Computed values

Within SCAN, K5AuO2Se (P4/mmm) (remark: doubtful) is found to have an orientationally averaged effective hole mass (harmonic average) of 2.235 m_e. Within PBEsol, intermetallic Fe₃Pb₂ (R3̄m) (constrained to the Fe₃Sn₂ lattice) is found to have a density of states N(E) averaged over approximately E_F ± 0.2 eV of 0.552 states/eV per atom, a DOS spin polarization near E_F of 17.14 % and a largest local magnetic moment (spin contribution) of 2.117 μ_B. Within r2SCAN+D3(BJ), gallium aluminum selenide (GaAlSe₃) (Cmc2₁) (uniaxial [001] strain of +2%) (remark: doubtful) is found to have an orientationally averaged effective hole mass (harmonic average) of 0.748 m_e. Within OFR2, calcium tin oxide (Ca₃Sn₂O₇) (I4/mmm) is found to have an electron effective mass m* of 0.34 m_e. Within r2SCAN, ordered LaNiSn₀.₅Si₀.₅P (P4mm) is found to have a D_calc of 6.000 g cm⁻³, an average nearest-neighbour interatomic distance of 2.519 Å, a lattice parameter a of 4.145 Å, a c lattice constant of 9.727 Å and a mean radius of the first coordination shell around the phosphorus site of 2.827 Å. Within PBEsol, plutonium silicide (PuSi₃) (Pm3̄m) (remark: not the ground state) is found to have a K_0 of 111 GPa. ordered Mg₀.₂₅Hg₀.₇₅S₀.₅Se₀.₅ (R3m) was studied in r2SCAN, where its C44 equals 13.26 GPa, its Poisson's ratio (Hill) equals 0.371, its v_L (polycrystal) equals 3.362 km s⁻¹, its aggregate shear-wave velocity V_S equals 1.521 km s⁻¹ and its θ_D from the mean sound velocity equals 170.3 K. PdPt2AsTe (P21/m) was studied in LDA (remark: doubtful: it includes the strain energy of another functional's geometry), where its formation enthalpy equals -0.11 eV atom⁻¹. Within HSE03, BePbN2 (I-42d) (on the lattice of BeGeN2) is found to have a computed band gap of 1.43 eV. LaMnGe (Pmmn) (spins 90° spiral) was studied in AM05, where its atomic volume equals 20.9 A^3/atom. yttrium barium gold oxide (YBa₂Au₃O₆) (P4/mmm) was studied in mBEEF, where its computed band gap equals 0.00 eV. Within r2SCAN, CuLi₂PS₄ (Pc) is found to have a formation enthalpy of -0.87 eV atom⁻¹. intermetallic Co₃Pb (Cmcm) was studied in SOGGA11, where its atomic volume equals 14.7 A^3/atom. Within r2SCAN, intermetallic Ni₅AgIn₉ (P31m) is found to have an atomic volume of 18.3 A^3/atom. ordered Ga₀.₈Al₀.₂Sb₀.₄As₀.₆ (Imm2) was studied in PBEsol, where its aggregate shear-wave velocity V_S equals 2.659 km s⁻¹ and its θ_D from the mean sound velocity equals 300.4 K. Within PBEsol, Pb2ZrSnO6 (Pm) is found to have a lowest zone-centre optic mode frequency (negative when imaginary) of -52.74 1/cm. Within PBEsol, sodium hexafluoroiridate(IV) (P3̄1m) ((0001) biaxial strain, ε = +1%) is found to have a computed band gap of 0.00 eV. intermetallic MgPd₅Al₄ (P4/mmm) was studied in r2SCAN-L, where its density of states N(E) averaged over approximately E_F ± 0.2 eV equals 0.340 states/eV per atom. Hf3TiN2 (Amm2) (-0.5% biaxial strain in the (001) plane) was studied in OFR2, where its computed band gap equals 0.00 eV. rubidium manganese oxide (Rb₂Mn₃O₄) (C2/c) was studied in PBE+U, where its atomic volume equals 17.5 A^3/atom. Within PET-OMAD-S (machine-learned potential), gold germanide (Au₄Ge) (I4/m) is found to have an atomic volume of 17.2 A^3/atom. Within SevenNet-0 (machine-learned potential), Sc₃AsSeS (Imm2) is found to have a lowest zone-centre optic mode frequency (negative when imaginary) of 82.25 1/cm. SrI2 (R-3m) was studied in PET-OMat-S+D3(BJ) (machine-learned potential), where its atomic volume equals 44.6 A^3/atom. In experiments on SrI2 (Pbca), the volume is 41.45 Å³/atom (diffraction). Within vdW-DF-C09, Ni₄Sr₂GeP₃ (Amm2) (remark: doubtful: it includes the strain energy of another functional's geometry) is found to have a formation enthalpy of -0.79 eV atom⁻¹. Within HSE06, ordered Pb₂SnSe₂.₅Te₀.₅ (P3m1) (at 8 GPa) is found to have a computed band gap of 0.00 eV. vanadium molybdenum phosphide (VMoP₂) (P3̄m1) was studied in v2-sregTM, where its density of states N(E) averaged over approximately E_F ± 0.4 eV equals 0.526 states/eV per atom. Within TASK, ordered Al₀.₆₂₅Ga₀.₃₇₅N (C222) (uniaxial ε_[100] = +1.5%, ε_⊥ = 0) is found to have an orientationally averaged effective hole mass (harmonic average) of 0.739 m_e. Within r2SCAN, MnRhCoGe (F-43m) is found to have a θ_D from the mean sound velocity of 417.5 K. Within PBEsol, PtSrS₂O (Cmcm) is found to have an atomic volume of 19.1 A^3/atom. Within r2SCAN, copper aluminum tin selenide (CuAlSnSe₄) (Imma) is found to have a D_calc of 5.582 g cm⁻³, an average nearest-neighbour interatomic distance of 2.488 Å, a lattice parameter a of 7.559 Å, a b of 7.682 Å, a c lattice constant of 10.76 Å and a mean distance d_avg of the 6 nearest atoms from the Al site of 2.586 Å. Within MACE-MPA-0 (machine-learned potential), HfCo2Ni2Ga3 (P-4m2) is found to have a lowest zone-centre optic mode frequency (negative when imaginary) of 100.2 1/cm. wurtzite GaSb (P63mc) was studied in PBEsol, where its atomic volume equals 28.5 A^3/atom.